DFT results

| Crystal | Space group | System | Functional | Result | expt. |
|---|---|---|---|---|---|
| CuSi2N3 | Cmc2_1 | - | r2SCAN meta-GGA | calculated electronic band gap 2.12 eV | - |
| La9Cs2S9 | I4/mmm | - | r2SCAN meta-GGA | largest site-resolved magnetic moment 0.08 μB; saturation magnetic polarisation Js 0.02 T; absolute spin polarisation at the Fermi level 7 % | - |
| GaCe3 | Pm-3m | - | r2SCAN meta-GGA | G 32 GPa; modulus of elasticity in tension 76 GPa | - |
| VClF2 | Ima2 | - | r²SCAN+U | formation enthalpy -2.47 eV per atom | - |
| CrAsO3 | Pnma | - | r²SCAN+U | largest site-resolved magnetic moment 2.50 μB; saturation magnetic polarisation Js 0.00 T; energy gain of the FM state over the most stable alternative spin configuration -2 meV per magnetic atom | - |
| TaTlRb2S4 | Ama2 | - | r²SCAN+rVV10 | calculated Eg^dir 3.11 eV | - |
| KBiTi2O6 | Amm2 | - | r2SCAN meta-GGA | crystallographic density Dx 5.92 g/cm^3; cohesive energy per atom 5.62 eV per atom | K0.5Bi0.5TiO3 (alloy, tetragonal, P4mm): density 5.77 g/cm³ (ceramic, 298 K, X-ray density, powder XRD Rietveld) |
| ordered Rb0.5Na0.5FeO2 | Ama2 | - | DFT (PBE) | volume 16.2 Å³ per atom | - |
| ordered Mg0.5Zn0.5Rh | Fm-3m | - | r2SCAN meta-GGA | formation enthalpy -0.45 eV per atom | - |
| IrTc3 | P6_3/mmc | - | r2SCAN meta-GGA | G 186 GPa; modulus of elasticity in tension 472 GPa | - |
| Cu3AgCl4 | I-42m | - | HSEsol | total magnetic moment per atom 0.00 Bohr magnetons per atom | - |
| ReKO4 | I4_1/a | - | r2SCAN meta-GGA | high-frequency dielectric constant ε∞ (r2SCAN) 2.64 | - |
| PtLi2H4 | P4/mmm | - | DFT (PBEsol) | volume 9.1 Å³ per atom | - |
| SnPb3O2F4 | P2_1/m | - | DFT (PBE) | total magnetic moment per atom 0.00 Bohr magnetons per atom | - |
| beta-CoCsO2 | - | transition: Néel | r²SCAN linear response, Monte Carlo | Néel temperature from linear-response theory 375 K | Néel temperature 423.7 K (by muon-spin relaxation) |
| NiDyO3 | P2_1/c | - | r²SCAN+U | transport spin polarization for the optimal current direction 0.0 %; maximum altermagnetic spin splitting 0.00 eV; mean altermagnetic band splitting 0.000 eV; stabilization energy of the best altermagnetic state over the best non-altermagnetic state -38.1 meV per magnetic atom | - |